Task: estimate the r2SCAN result for O2 Sn1 Zn1 (P3m1) (remark: doubtful: the gap is so narrow that the bands may be crossed or inverted).
Answer: computed energy gap 0.1 eV

Q: What does LDA give for Mg2 O6 Si1 Ti1 (Cm)?
A: The average electron effective mass is 1.73 m_e.

Q: What does EAM (force field) give for Al3 Ni2 (P-3m1) (keeping the Pt2Al3 lattice)?
A: The frequency of the lowest Γ-point optical mode (negative values denote imaginary frequencies) is 102.5 1/cm.

Q: What does MACE-MPA-0 (machine-learned potential) give for Al1 Cu2 Ga1 O4 (P-3m1) (under biaxial strain of +2.4% in the (10-10) plane)?
A: The frequency of the lowest Γ-point optical mode (negative values denote imaginary frequencies) is 65.52 1/cm.

Task: estimate the r²SCAN+D3(BJ) result for Al1 Ga1 Sb2 (Cm).
Answer: computed minimum direct band gap 0.761 eV

Task: estimate the PBEsol result for Ba1 O6 Sn1 Ti2 (P4/mmm).
Answer: V/N 12 Å³/atom

Q: What does PBEsol give for Ga1 In2 Sb3 (I-4m2) (remark: without LO-TO splitting)?
A: The highest-frequency Γ mode without LO–TO splitting is 199 1/cm.

Q: What does LDA give for Cl8 Sc1 Ta1 (P2) (under biaxial strain of +2% in the (001) plane)?
A: The computed minimum direct band gap is 2.022 eV.

Task: estimate the PW91 result for Ag3 Au1 Cu2 Sn2 (Pm) (under biaxial strain of +3% in the (010) plane).
Answer: V/N 18 Å³/atom

Task: estimate the PBEsol result for zinc silicon nitride (ZnSiN2) (P3m1) (+1.6% uniaxial deformation along [1-100]).
Answer: unit-cell edge length a 3.076 angstrom, c lattice constant 5.197 angstrom, volumetric mass density 4.787 g cm⁻³, mean NN distance 1.782 angstrom, min. Zn–1NN distance 1.938 angstrom and longest Zn–X distance (X = first-shell neighbor) 2.085 angstrom

Task: estimate the LDA result for Ag2 N1 P1 S4 (Cm).
Answer: ΔEf 0.1 eV/atom

Task: estimate the CHGNet 0.3.0 (machine-learned potential) result for Cu1 Ga2 (Amm2) (pressure: 1.5 GPa).
Answer: V/N 16 Å³/atom
Experiment gives Cu1 Ga2 (P4/mmm) at ambient pressure a volume of 15.59 Å³/atom (diffraction).

Q: What does PBEsol give for Ag1 Cu1 In1 Sn1 (P3m1)?
A: The unit-cell edge length a is 4.270 angstrom, the c lattice constant is 5.254 angstrom, the volumetric mass density is 8.106 g cm⁻³, the mean NN distance is 2.609 angstrom, the min. Cu–1NN distance is 2.581 angstrom and the longest Cu–X distance (X = first-shell neighbor) is 2.682 angstrom.

Q: What does PBE+D3 give for antifluorite magnesium germanide (Fm-3m)?
A: The shear modulus (VRH average) is 44.64 GPa, the Young's modulus E in the Hill approximation is 104.4 GPa, the elastic constant C11 is 111.4 GPa, the elastic constant C12 is 23.20 GPa, the elastic constant C44 is 45.01 GPa and the Voigt-Reuss-Hill Poisson ratio ν_VRH is 0.169.
Experiment gives it a shear modulus of 46.8 GPa (Voigt average from measured stiffnesses), a C11 of 117.9 GPa (sound velocities), a C12 of 23 GPa and a C44 of 46.5 GPa.

Q: What does PBE+U give for Tl2Ti7Cr2O19 (C2/m)?
A: The maximum spin magnetic moment on a single atom is 2.860 μB.

Task: estimate the PET-OMat-S (machine-learned potential) result for C1 Gd3 Sb1 (Pm-3m) (remark: without LO-TO splitting).
Answer: highest-frequency Γ mode without LO–TO splitting 339 1/cm

Q: What does LDA give for Mg1 O2 Zn1 (R-3m)?
A: The computed energy gap is 2.2 eV.
In the lab, Mg0.5Zn0.5O (alloy) shows a band gap of 4.5 eV (film).

Task: estimate the PBEsol result for Cr1 In6 O12 (R-3).
Answer: V/N 12 Å³/atom

Q: What does PBE give for H3 O9 P3 Sc2 (P63/m) (under biaxial strain of -0.75% in the (0001) plane)?
A: The V/N is 14 Å³/atom.
When unstrained H3 O9 P3 Sc2 (P63/m) is measured, the volume is 13.52 Å³/atom (293 K, diffraction).

Q: What does MACE-MPA-0 (machine-learned potential) give for Hf1 O9 Sr3 Ti2 (P4/mmm)?
A: The ΔEf is -3.4 eV/atom.

Q: What does PBEsol give for As2 Ba1 O8 Pb2 (P1)?
A: The unit-cell edge length a is 5.605 angstrom, the lattice constant b is 5.768 angstrom, the c lattice constant is 7.616 angstrom, the volumetric mass density is 6.947 g cm⁻³, the mean NN distance is 1.886 angstrom and the min. Pb–1NN distance is 2.322 angstrom.

Task: estimate the rVV10 result for NbMoSe4 (Pmma) (at 2 GPa).
Answer: V/N 21 Å³/atom

Task: estimate the PBEsol result for Ta3CP2 (Amm2).
Answer: V/N 15 Å³/atom

Q: What does r²SCAN+D3(BJ) give for Cd5 S1 Se2 Te2 (R3m)?
A: The ΔEf is -0.6 eV/atom.